We ran r2SCAN+D4 on Mo2SeS3 [P3m1] and found that its energy of formation is -0.93 eV/atom.
When elpasolite cesium lithium yttrium chloride is calculated with r2SCAN, the bulk modulus is 23 GPa.
We ran r2SCAN on Zn₄CoSn₃P₁₆O₄₈ [P1, triclinic] and found that its volume is 13.0 Å³/atom.
When a (111) slab of tetragonal tungsten(VI) oxide [P4/nmm, tetragonal] is calculated with r2SCAN, the surface energy is 0.64 J/m2.
We ran r2SCAN on a (11̄1) slab of Pr₃Re₂O₉ [P1̄, triclinic] and found that its surface energy is 1.01 J/m2.
We ran r2SCAN on HgCd₃Te₄ [I4̄2m, tetragonal] and found that its energy of formation is -0.47 eV/atom.
When a (112̄0) slab of Zr₃Ru₄In [R3̄m, rhombohedral] is calculated with r2SCAN (remark: on (11−20), O next to Zr, H to Ru and Zr), the barrier to splitting adsorbed H2O in r2SCAN is 0.36 eV and the transition-state energy for splitting H2O in r2SCAN is -0.51 eV.
When a (301) slab of Pd₈Te [I4/mmm, tetragonal] is calculated with RPBE, the adsorption energy of O by RPBE is 1.415 eV, the adsorption energy of OOH by RPBE is 4.07 eV and the adsorption energy of O less that of OOH by RPBE is -2.66 eV.
We ran r2SCAN+rVV10 on La2SnAs [R-3m] and found that its bulk modulus is 59 GPa.
We ran r2SCAN on kyanite (Al2SiO5) [P-1] and found that its volume is 9.2 Å³/atom. Experimentally, it has a volume of 9.14 Å³/atom (diffraction).
When K₃Au₃Sb₂ [R3̄m, rhombohedral] is calculated with r2SCAN, the shear modulus is 10 GPa and the Young's modulus is 26 GPa.
We ran HSE06 on Y₃AlO₆ [R3̄, rhombohedral] and found that its volume is 13.0 Å³/atom.